Calculated properties

[DFT-PBE] zinc-blende InSb (space group F4̄3m): volume = 36.4 Å3/atom; vs expt.: volume 34.12 Å³/atom (diffraction)
[DFT-PBE] ZB InAs, neutral F interstitial defect (Fᵢ), periodic cell with 32 atoms: largest displacement of a host atom = 0.181 Å
[DFT-PBEsol] RhO2 (space group P42/mnm), (100) surface, 8.9 Å film: mean NN distance = 1.936 Å, geometric slab thickness excluding atomic radii = 8.522 Å, shortest interatomic distance d_min = 1.920 Å
[DFT (LDA)] scandium indium oxide (ScIn₃O₆) (space group R3): calculated bandgap energy = 2.07 eV